Within r²SCAN+rVV10, Cr2SiSe5 in P21/m is found to have an energy of formation of -0.69 eV per atom. Within r2SCAN meta-GGA, Ca2FeGeO6 in P21/c is found to have a net moment of 0.00 μB per atom. B-Nb2O5 in C2/c (no spin) was studied in r²SCAN+U+rVV10, where its density equals 5.30 g/cm³. In experiments on Nb2O5 (B, C2/c), the density is 5.29 g/cm³ (X-ray). Al3Si in P4/mmm was studied in r2SCAN meta-GGA, where its density equals 2.85 g/cm³, its energy above competing phases equals 225 meV/atom, its cohesive energy equals 3.64 eV/atom and its states at Fermi level equals 0.38 per eV per atom. Within r2SCAN meta-GGA, NdMn2Si2 in I4/mmm is found to have a volume of 17.8 Å³ per atom. In experiments on NdMn2Si2 (I4/mmm), the volume is 16.99 Å³/atom (diffraction). Mn3FeV2F12 in P-1 was studied in r²SCAN+U, where its shear modulus equals 27 GPa and its Young's modulus equals 74 GPa. ordered Ta0.5Nb0.5Os4 in Pm was studied in r2SCAN meta-GGA, where its shear modulus equals 194 GPa and its Young's modulus equals 493 GPa. Within r2SCAN meta-GGA, Co3RhSi2 in P21/m is found to have an energy of formation of -0.40 eV per atom. Within r2SCAN meta-GGA, Cu2ZnGe2 in P-3m1 is found to have a density of 6.91 g/cm³, an energy above competing phases of 234 meV/atom, a cohesive energy of 3.22 eV/atom and a states at Fermi level of 0.27 per eV per atom. Sn2IrO6 in Pnnm was studied in r²SCAN+rVV10, where its density equals 8.36 g/cm³, its energy above competing phases equals 66 meV/atom, its cohesive energy equals 5.08 eV/atom and its states at Fermi level equals 0.09 per eV per atom. Within r²SCAN+U, Mg4V3O7 in R-3 is found to have a volume of 9.6 Å³ per atom. Within r2SCAN meta-GGA, Zn2TiMoN4 in P63/mmc is found to have an energy of formation of -0.58 eV per atom. Within r²SCAN+rVV10, pseudocubic Si3P4 in P-43m is found to have a density of 2.66 g/cm³ and a cohesive energy of 4.24 eV/atom. Within r²SCAN+rVV10, Zr2O4(CO2) in R-3m is found to have a calculated band gap of 3.92 eV. Co2Al2S5 in R3m was studied in r²SCAN+rVV10, where its net moment equals 0.00 μB per atom. Ti3VFe4Sb4 in P-43m (double counting: fixed, bands: r2scan, kelvin: 600) was studied in r²SCAN+DMFT at 600 K with a fixed double counting, paramagnetic, where its paramagnet's gap by DMFT equals 0.0 eV, its paramagnet's largest lasting local moment along one axis by DMFT equals 0.82 μB and its largest instantaneous local moment along one axis by DMFT equals 1.83 μB. SnV2O5 in P21/c was studied in r²SCAN+U+rVV10, where its volume equals 10.8 Å³ per atom. AgTiVO5 in Cc was studied in r2SCAN meta-GGA, where its volume equals 13.0 Å³ per atom. CaCoSiH in P4/nmm (double counting: fixed, bands: pbesol, kelvin: 600) was studied in PBEsol+DMFT at 600 K with a fixed double counting, paramagnetic, where its paramagnet's gap by DMFT equals 0.0 eV, its mass enhancement by DMFT equals 1.20, its electronic heat capacity coefficient γ by DMFT, per formula unit equals 3.0 mJ/(mol K²), its paramagnet's largest lasting local moment along one axis by DMFT equals 0.10 μB and its largest instantaneous local moment along one axis by DMFT equals 1.34 μB. Within r2SCAN meta-GGA, Ga2IrO5 in C2/m is found to have an energy of formation of -1.62 eV per atom. Within r²SCAN+rVV10, Mn2VS3 in Pbcm is found to have a density of 4.34 g/cm³, an energy above competing phases of 6 meV/atom and a cohesive energy of 4.69 eV/atom. Cr2RuSb6 in I4/mcm was studied in r²SCAN+rVV10, where its calculated band gap equals 0.00 eV. CaMnTiN3 in Pmmn was studied in r2SCAN meta-GGA, where its density equals 4.11 g/cm³, its energy above competing phases equals 12 meV/atom, its cohesive energy equals 5.34 eV/atom and its states at Fermi level equals 0.09 per eV per atom. TiTa3C in Amm2 was studied in r2SCAN meta-GGA, where its volume equals 15.7 Å³ per atom. Within r2SCAN meta-GGA, W5Ge4 in P21/m (NSP calculation) is found to have a density of 11.68 g/cm³, a cohesive energy of 6.04 eV/atom and a states at Fermi level of 0.30 per eV per atom. Within r²SCAN+U, the (10-17) face of Ni2FeSbO6 in R3 is found to have a surface energy of 1.27 J/m². mercury telluride (HgTe) in P-3m1 was studied in r²SCAN+rVV10, where its density equals 8.05 g/cm³, its energy above competing phases equals 97 meV/atom, its cohesive energy equals 1.69 eV/atom and its states at Fermi level equals 0.03 per eV per atom. In experiments on HgTe (F-43m), the cohesive energy is 71.7 kcal/mol. In experiments on HgTe (coloradoite, F-43m), the density is 8.09 g/cm³ (given as specific gravity of mineral). The (10-10) face of θ-tantalum nitride in P-6m2 was studied in r2SCAN meta-GGA, where its surface energy equals 3.08 J/m². Within r²SCAN+rVV10, Ag2TeO2 in R-3m is found to have an energy of formation of -0.52 eV per atom. titanium dioxide(H) was studied in r2SCAN meta-GGA, where its bulk modulus equals 110 GPa. As measured, TiO2 (tetragonal) has a bulk modulus of 206 GPa (polycrystal, 293 K). Fe3GaGe2 in P6/mmm was studied in r2SCAN meta-GGA, where its shear modulus equals 78 GPa and its Young's modulus equals 194 GPa. MgAlNbWN4 in Pbcm was studied in r2SCAN meta-GGA, where its bulk modulus equals 293 GPa.